Simulation summary

We ran LDA+U on EuAg2GaGe in I4mm, no. 107 and found that its magnetic moment is 1.41 μB/atom.
We ran PBEsol on NiAg7 in Fm-3m and found that its Poisson's ratio (Hill average) is 0.352, its longitudinal speed of sound in a polycrystal is 4.177 km/s, its transverse speed of sound in a polycrystal is 1.994 km/s and its elastic Debye temperature is 265.7 K.
We ran PET-MAD-S 1.6+D3(BJ) (machine-learned potential) on ordered Sc0.2In0.6Ga0.2N in R3m, no. 160 ((0001) in-plane biaxial strain of -2.25%, no out-of-plane cell relaxation) (remark: without LO-TO splitting) and found that its highest zone-center phonon is 721 cm-1.
We ran SevenNet-l3i5 (machine-learned potential) on Hf2MoVN2 in Pm, no. 6 (remark: without LO-TO splitting) and found that its highest zone-center phonon is 522 cm-1.
We ran PBEsol on BaSiP2O8 in C2/m, no. 12 (external pressure of 3 GPa) (remark: without LO-TO splitting) and found that its highest zone-center phonon is 1197 cm-1.
We ran HSE06 on AgRhPt2Al4 in P4mm, no. 99 and found that its volume is 14.5 Å³/atom.
We ran TASK on ordered Hg0.5Cd0.5Se0.25Te0.75 in Amm2, no. 38 and found that its electron effective mass is 0.05 m_e.
When RbTlS5 in Cm is calculated with MACE-MPA-0 (machine-learned potential) (remark: doubtful: it relaxed to a cell whose proportions differ from the given one's by over 8%), the volume is 32.9 Å³/atom.
We ran SevenNet-0+D3(BJ) (machine-learned potential) on ZnAlAsSe in R3m, no. 160 and found that its elastic constant C44 is 22.43 GPa, its Poisson's ratio (Hill average) is 0.331, its longitudinal speed of sound in a polycrystal is 4.745 km/s, its transverse speed of sound in a polycrystal is 2.386 km/s and its elastic Debye temperature is 281.6 K.
We ran HSE06 on ordered YSc0.5Al0.5N2 in Pmmm, no. 47 and found that its volume is 12.5 Å³/atom.
When NbVN in P4/nmm, no. 129 is calculated with r2SCAN, the resistivity times mean free path, ρλ (along c) is 23.63 10⁻¹⁶ Ω m².
We ran HSE06 on KTlS2 in P-6m2, no. 187 and found that its volume is 31.0 Å³/atom.
We ran PBEsol on MgTaPt2 in P4/mmm, no. 123 and found that its volume is 15.7 Å³/atom.
We ran rVV10 on Y2H2SeS3 in Pm, no. 6 (uniaxially strained by +0.75% along [010]) and found that its volume is 22.3 Å³/atom.
When Ti3Sn in Pm-3m, no. 221 (uniaxially strained by +0.5% along [111]) is calculated with vdW-DF-cx, the density of states within about 0.2 eV of the Fermi level is 1.474 states/eV per atom, the energy relative to the unstrained cell is 0.223 meV/atom and the uniaxial stress, positive in tension is 1.092 GPa.
We ran BEEF-vdW on LaAu2Pt3 in Cmmm, no. 65 and found that its density of states within about 0.2 eV of the Fermi level is 0.509 states/eV per atom.
We ran HSE06 on Rb4SeTe in R-3m (-2.4% biaxial strain in the (11-20) plane) and found that its calculated smallest direct gap is 2.699 eV, its energy relative to the unstrained cell is 3.982 meV/atom and its mean in-plane stress, positive in tension is -0.567 GPa.
We ran PBEsol on ordered Ge0.25Si0.75 in Cc, no. 9 (ε = +3% along [100], all other strain components zero) and found that its density of states within about 0.2 eV of the Fermi level is 0.148 states/eV per atom, its energy relative to the unstrained cell is 7.910 meV/atom and its uniaxial stress, positive in tension is 4.481 GPa.
When NbMoSSe3 in P3m1, no. 156 is calculated with GFN1-xTB (tight binding) (remark: doubtful: it relaxed to a cell whose proportions differ from the given one's by over 8%; without LO-TO splitting), the highest zone-center phonon is 320 cm-1.
We ran r2SCAN on Mo3Rh2Co in P-6m2, no. 187 (external pressure of 8 GPa) and found that its change in volume is -2.930 %.
We ran MS-B86bl on MgTaIr2 in Pmmm, no. 47 and found that its formation energy is -0.52 eV/atom.
We ran PBEsol on Nb2Mo2CN3 in Pm, no. 6 and found that its volume is 10.4 Å³/atom.
We ran rVV10 on In2Al3As5 in I-4m2 and found that its volume is 26.3 Å³/atom.
When SrO in P63/mmc is calculated with PBEsol, the volume is 19.8 Å³/atom. Measurements on SrO (Fm-3m) find a volume of 17.18 Å³/atom (diffraction).